Computed values

Calculations on SiTe (Cmc2₁, No. 36) with r²SCAN yield a cell volume per atom of 30.0 Å3/atom.
Experiment gives TiAu2 (I4/mmm) a volume of 16.74 Å³/atom (diffraction). Calculations on TiAu2 (I4/mmm) with r²SCAN yield a cell volume per atom of 16.9 Å3/atom.
With r2SCAN+rVV10, we obtain for PdTeI (P4₂/mmc, No. 131) a cell volume per atom of 29.3 Å3/atom.
Calculations on Mg₄Sb₂O₉ (P3̄c1, No. 165) with r2SCAN+rVV10 yield a cell volume per atom of 10.7 Å3/atom.
Calculations on LaAgO2 (R-3m) with r²SCAN yield a cell volume per atom of 19.4 Å3/atom.
With r2SCAN+rVV10, we obtain for AgLaBaSe₃ (Cmcm, No. 63) a cell volume per atom of 28.6 Å3/atom.
With HSEsol, we obtain for CuLaOTe (P4/nmm, No. 129) a cell volume per atom of 19.8 Å3/atom.
Calculations on SrBa₂B₁₈ (P4/mmm, No. 123) with r²SCAN yield a cell volume per atom of 10.9 Å3/atom.
With PBE0, we obtain for ordered MnGe₀.₀₆₂₅Si₀.₉₃₇₅O₃ (P1, No. 1) a cell volume per atom of 11.7 Å3/atom.
With r2SCANh, we obtain for Mg16HfSn15O48 (R3) a cell volume per atom of 11.2 Å3/atom.
When RhSb2 (P21/c) is measured, the volume is 21.58 Å³/atom (diffraction). With r2SCAN+rVV10, we obtain for arsenopyrite-type RhSb₂ a cell volume per atom of 22.0 Å3/atom.
With r²SCAN, we obtain for Mg₂SrN₂ (P3̄m1, No. 164) a cell volume per atom of 14.3 Å3/atom.
With r2SCAN+rVV10, we obtain for Na2CuSb (Cmcm) a cell volume per atom of 23.9 Å3/atom.
With r2SCAN+rVV10, we obtain for ordered Mg₀.₂₅Hg₀.₅Cd₀.₂₅S (I4̄2m, No. 121) a cell volume per atom of 24.6 Å3/atom.
With HSE06, we obtain for NbTiSbO₆ (Cc, No. 9) a cell volume per atom of 12.3 Å3/atom.
Calculations on Ba8AgGa2 (C2/m) with r2SCAN+rVV10 yield a cell volume per atom of 42.9 Å3/atom.
Calculations on InGeTe (R-3m) with HSE06 yield a cell volume per atom of 33.0 Å3/atom.
Calculations on Heusler InNi₂Mg (Fm3̄m, No. 225) with r²SCAN yield a cell volume per atom of 14.3 Å3/atom.
In the lab, Na4SiSe4 (Pnma) shows a volume of 25.83 Å³/atom (294 K, diffraction). Calculations on Na4SiSe4 (Pnma) with r2SCAN+rVV10 yield a cell volume per atom of 25.4 Å3/atom.
With r2SCAN+rVV10, we obtain for MgCd4Te5 (I-4m2) a cell volume per atom of 34.4 Å3/atom.
With r²SCAN, we obtain for MoTa₂ (I4/mmm, No. 139) a cell volume per atom of 17.1 Å3/atom.
With r²SCAN, we obtain for ZrLu₂O₅ (Cmcm, No. 63) a cell volume per atom of 14.9 Å3/atom.
Calculations on CdCa₁₁Sr₄O₁₆ (I4/mmm, No. 139) with r2SCAN0 yield a cell volume per atom of 14.5 Å3/atom.
With B3LYP, we obtain for Sn₁₅AlO₃₂ (Fmmm, No. 69) a cell volume per atom of 12.2 Å3/atom.
Calculations on Au2TeS (Cm) with r2SCAN+rVV10 yield a cell volume per atom of 24.2 Å3/atom.
Calculations on Heusler GaVFe₂ with LDA yield a cell volume per atom of 10.9 Å3/atom.
In the lab, LaSb (Fm-3m) shows a volume of 34.17 Å³/atom (diffraction). Calculations on NaCl-type LaSb with r²SCAN yield a cell volume per atom of 35.3 Å3/atom.
Calculations on Co₃Ti₂Zr (P3̄m1, No. 164) with r²SCAN yield a cell volume per atom of 14.4 Å3/atom.
Calculations on WBe₃₅Se₃₆ (P3m1, No. 156) with r²SCAN yield a cell volume per atom of 17.4 Å3/atom.
Calculations on Pd6Hg2B (Fm-3m) with r²SCAN yield a cell volume per atom of 15.3 Å3/atom.
With r²SCAN, we obtain for WInO₄ (P3̄m1, No. 164) a cell volume per atom of 18.3 Å3/atom.
Calculations on Ba₈AgZn₇C₈O₂₄F₁₆ (P6̄, No. 174) with r²SCAN yield a cell volume per atom of 12.6 Å3/atom.